First-principles data

At the r2SCAN+D4 level, beta-zirconium nitride bromide shows a net moment of 0.00 μB/atom.

At the r2SCAN+rVV10 level, the (001) surface of Sr4As2O (I4/mmm) shows an ionization energy of 3.24 eV.

In the lab, Sr2SnO4 (Cmce) shows an optical gap of 4.6 eV (roughly, at an unstated temperature, by optical absorption). At the hybrid DFT (HSE06) level, strontium orthostannate (Sr2SnO4) (Pbam) shows a calculated least direct gap of 4.21 eV and a calculated band gap with spin-orbit coupling of 4.13 eV.

At the DFT (r2SCAN) level, chalcopyrite CuBS2 shows an electronic permittivity by r2SCAN of 7.80.

In the lab, Ca3(BO3)2 (R-3c) shows a volume of 11.60 Å³/atom (diffraction). At the DFT (r2SCAN) level, takedaite (calcium orthoborate) shows a volume of 11.5 Å³/atom.

At the DFT (r2SCAN) level, a (1 0 0)-oriented Zr2CoAs surface (P2_1/m) shows a work function of 3.86 eV.

At the r2SCAN+rVV10 level, sodium silicide (NaSi) (C2/c) shows a calculated band gap of 1.41 eV.

At the DFT (r2SCAN) level, Zr2CuGeSi3 (Cmcm) shows an elongation of the equilibrium shape of 1.01, a flatness of the equilibrium shape of 1.058, a share of the equilibrium shape on its main form of face of 18 %, a mean surface energy of the equilibrium shape of 1.67 J/m², a formation energy of a 5 nm particle of -0.372 eV per atom and a sphericity of the equilibrium shape of 0.95.

According to hybrid DFT (HSE06), Cu2GeO3 (Cc) has a calculated least direct gap of 1.76 eV, a density of 5.32 g/cm³ and an energy above competing phases of 139 meV/atom.

At the DFT-PBEsol level, Sc5Ru3 (P6_3/mcm) shows a bulk modulus of 107 GPa.

At the r2SCAN+U level, Li5Mn2Fe3O10 (P-1) shows a bulk modulus of 126 GPa.

According to DFT (r2SCAN), the (20-21) surface of Hf3GeN2 (P63/mmc) has a surface energy of 1.75 J/m2.

According to DFT (r2SCAN), a neutral N monovacancy in Zr6C2N (P4_2/mnm) has a change of the net moment by a vacancy of 0.00 μB.

At the RPBE level, a (10-11)-oriented WC-type molybdenum phosphide surface shows an adsorption energy of whole NH3 in RPBE of -0.71 eV.

At the r2SCAN+rVV10, against HSE06's band edges level, a vanadium-for-Ge substitution in Ag2ZnGeTe4 (I-4) shows a defect's donor level, below the conduction-band bottom of 0.89 eV, a defect's acceptor level, above the valence-band top of 0.30 eV, a defect's deepest level, from the nearer band edge of 0.30 eV, a peak of the defect's emission of 0.50 eV and a defect's classical barrier to capture of 0.65 eV.

According to r2SCAN+rVV10, Mg7Cd16Zn8WSe32 (P1) has a shear modulus of 16 GPa and a Young's modulus of 44 GPa.